Simulation summary

PBEsol predicts that Sc$_{2}$O$_{3}$ (scandium oxide) [P$\bar{3}$m1] has a volume of 10.9 Å³ per atom. In experiments on Sc2O3 (Ia-3), the volume is 11.89 Å³/atom (296 K, diffraction). GFN1-xTB (tight binding) predicts that hexagonal diamond Si [P63/mmc] has a volume of 22.0 Å³ per atom. Experiment gives Si (Fd-3m) a volume of 20.02 Å³/atom (300 K, diffraction). GFN1-xTB (tight binding) predicts that MoNbSe$_{4}$ [P$\bar{6}$m2] has a volume of 18.8 Å³ per atom. MACE-MPA-0 (machine-learned potential) gives ScNb [P-6m2] (1 + 1 superlattice) a volume of 20.4 Å³ per atom. PET-MAD-S 1.6 (machine-learned potential) predicts that GaAlN$_{2}$ [P3m1] (3/3 SL) has a volume of 10.9 Å³ per atom. PW91 predicts that Pt$_{2}$GeSi [Pmn2$_{1}$] has a volume of 16.4 Å³ per atom. PBEsol predicts that InBSb2 [P-4m2] has a volume of 25.4 Å³ per atom. PBEsol gives AlGaSiO [P3m1] a volume of 17.6 Å³ per atom. PBE predicts that As$_{2}$FeGaO$_{6}$ [R3m] (remark: not the ground state) has a volume of 13.4 Å³ per atom. PET-OMat-S (machine-learned potential) predicts that CoMnFe$_{2}$B$_{4}$ [Pm] (2/2 SL) has a volume of 8.0 Å³ per atom. r²SCAN predicts that GaAlSb$_{2}$ [P3m1] (2/2 SL) has a volume of 29.2 Å³ per atom. PBE predicts that MgCdPbZnTe4 [Cm] (2 + 2 superlattice) has a volume of 35.4 Å³ per atom. r²SCAN predicts that AlInSbAs [P3m1] (2/2 SL) has a volume of 28.8 Å³ per atom. PBE gives LuYO$_{3}$ [P3m1] (3/3 SL) a volume of 13.2 Å³ per atom. PET-MAD-S 1.6 (machine-learned potential) gives Mo$_{2}$ZrHfN$_{4}$ [P$\bar{6}$m2] (2/2 SL) a volume of 11.0 Å³ per atom. PET-OMAD-S+D3(BJ) (machine-learned potential) predicts that Pt$_{2}$Ti$_{2}$SiGe [P$\bar{4}$m2] (2/2 SL) has a volume of 16.4 Å³ per atom. MACE-MPA-0 (machine-learned potential) predicts that Ga6As4BiSb [Pmn21] (2 + 2 superlattice) has a volume of 26.2 Å³ per atom. PBEsol gives MoTa [P4/nmm] (2/2 SL) a volume of 16.4 Å³ per atom. r²SCAN gives PbCdCs$_{2}$Br$_{6}$ [P4/mmm] (2/2 SL) a volume of 38.1 Å³ per atom. r²SCAN gives Al$_{4}$PAs$_{2}$Sb [Amm2] a volume of 23.8 Å³ per atom. PBEsol predicts that ordered AgGaSe$_{0.5}$S$_{0.5}$Te [No. 156] (superlattice, 1/1 stacking) has a volume of 21.3 Å³ per atom. PET-OMAD-S (machine-learned potential) gives MgPbSe$_{2}$ [P6$_{3}$mc] a volume of 31.7 Å³ per atom. PET-OMat-S (machine-learned potential) gives NiCoSi$_{2}$Ge$_{2}$ [P4/mmm] (2/2 SL) a volume of 14.1 Å³ per atom. PET-OMAD-S (machine-learned potential) predicts that TiPtSi2 [Pmn21] has a volume of 15.1 Å³ per atom.